First-principles data

Calculations on CoCu in Imma with PET-OMat-S (machine-learned potential) yield an aggregate shear-wave velocity VS of 2.760 km s⁻¹ and a Debye temperature ΘD from the average sound velocity of 409.8 K.
With PBE+D3(BJ), we obtain for ordered SnSe1.5S0.5 in No. 8 (remark: doubtful) a me* of 0.29 m₀.
With GGA-PBE, we obtain for Al3PAs2 in No. 156 (cell parameters taken from Ga3PAs2) a bulk modulus B of 71 GPa.
Calculations on ordered In0.5Ga0.5Te in No. 140 (uniaxial [001] strain of +1.6%) with GGA-PBEsol yield a lowest zone-center optical phonon frequency (negative if imaginary) of -44.03 cm-1.
With PBE+D3(BJ), we obtain for Al6N5P in No. 187 a ρ of 2.212 g/cc, an average nearest-neighbor distance of 1.903 Å, an a-axis length of 3.296 Å, a lattice parameter c of 20.97 Å and an average Al-site bond length (3 nearest neighbors) of 1.903 Å.
Calculations on SrInAs in P3m1 with HSE06@PBE yield a theoretical Eg^dir of 0.670 eV.
With HSE06, we obtain for PbFCl-type BaFBr a theoretical Eg^dir of 6.041 eV. Experiment gives it an optical gap of 7.6 eV (excitation spectrum threshold).
Calculations on MnRuCo2Pb2 in P-3m1 with GGA-PBEsol yield a DOS near EF (about ±0.2 eV) of 0.549 states/eV per atom, a near-EF spin polarization of 24.71 % and a max. atomic spin moment ms of 3.409 μ_B.
Calculations on PtPd3Ge2Si2 in Amm2 with r2SCAN+rVV10 yield a DOS near EF (about ±0.2 eV) of 0.212 states/eV per atom.
Calculations on Fe2OSe in Cmmm (-1% biaxial strain in the (001) plane) with GGA-PBEsol yield a volume per atom of 13.1 Å^3/atom.
Calculations on GdPt2 in No. 227 with PET-OMat-S (machine-learned potential) yield a volume per atom of 19.2 Å^3/atom. In the lab, it shows a volume of 18.54 Å³/atom (diffraction).
With PW91, we obtain for HFeSe2 in Pnnm (+2.4% biaxial strain in the (001) plane, other dimensions held) (remark: doubtful) a DOS near EF (about ±0.2 eV) of 0.555 states/eV per atom and a near-EF spin polarization of -30.10 %.
Calculations on B3N2P in No. 44 (+3% [001]/[100] shear strain) with GFN1-xTB (tight binding) yield a strain energy of 5.736 meV atom⁻¹ and a shear stress of 7.862 GPa.
Calculations on SrNaIn2 in No. 225 (uniaxial [110] strain of -2.4%) with GGA-PBE yield a ρ of 4.633 g/cc, an average nearest-neighbor distance of 3.391 Å, a smallest first-neighbour distance of indium of 3.385 Å, a longest In bond length in the first coordination shell of 3.436 Å and a mean transverse strain ε_trans of 1.040 %.
Calculations on wurtzite indium nitride in No. 186 (uniaxial [0001] strain of +1.5%) with PET-OMat-S (machine-learned potential) (remark: without LO-TO splitting) yield a top zone-centre optical mode of 529 cm-1. As measured, InN (F-43m) has a highest zone-centre phonon of 457 cm⁻¹ (film, Raman scattering).
Calculations on YAl2Si2 in No. 164 (uniaxial [1-100] strain of -1.2%) with r²SCAN yield a mean transverse strain ε_trans of 0.331 %.
Calculations on anatase-type zirconia with SevenNet-l3i5 (machine-learned potential) yield a volume per atom of 14.9 Å^3/atom. Experimentally, ZrO2 (P21/c) has a volume of 11.74 Å³/atom (diffraction).
Calculations on CuPt-ordered InAs0.5Sb0.5 in No. 160 with GGA-PBE yield a lowest zone-center optical phonon frequency (negative if imaginary) of 36.88 cm-1.
Calculations on ordered Ga0.25Al0.75N in No. 115 (P = 20 GPa) with HSE06@PBE yield a theoretical Eg^dir of 4.703 eV. Experiment gives Ga0.25Al0.75N (alloy, wurtzite, P63mc) a band gap of 5.25 eV (film, 300 K, deep-UV photoluminescence).
Calculations on Sc2TaVO8 in I-4 (+3% biaxial strain in the (001) plane) with PBE0+D3(BJ)-ATM yield a theoretical Eg^dir of 4.757 eV.
With PET-MAD-S 1.6 (machine-learned potential), we obtain for Ga3NPAs in No. 156 a volume per atom of 17.9 Å^3/atom.
Calculations on sillimanite (Al2SiO5) in No. 62 with GGA-PBEsol yield a theoretical band-gap energy of 4.99 eV. Experiment gives it a band gap of 9.1 eV (single crystal, XPS valence edge plus core-level electron energy loss onset).
With r²SCAN, we obtain for HfRhSi in No. 189 (cell parameters taken from HfRhGe) a DOS near EF (about ±0.2 eV) of 0.572 states/eV per atom.
Calculations on Al2Ga2SiO8 in No. 12 (uniaxial ε_[100] = +1.6%, ε⊥ = 0) with LDA yield a me* of 0.38 m₀.